Compound, Space group, measured, Functional, Result
double perovskite O₆Sr₂TaY, -, -, r²SCANh, lattice constant a 5.797 Å; lattice constant b 5.871 Å; lattice constant c 10.052 Å; cell angle β 125.04 degrees
hexagonal Sc3In, P63/mmc, "a = 6.421, c = 5.183 Å (diffraction)", LAK, lattice constant a 6.488 Å; lattice constant c 5.289 Å
K2Sn2S5, C2/c, -, PBE, lattice constant a 11.248 Å; lattice constant b 8.019 Å; lattice constant c 11.723 Å; cell angle β 108.08 degrees
ClNa₃O₄W, P4/nmm, "a = 7.518, c = 5.36 Å (293 K, diffraction)", r²SCANh, lattice constant a 7.452 Å; lattice constant c 5.303 Å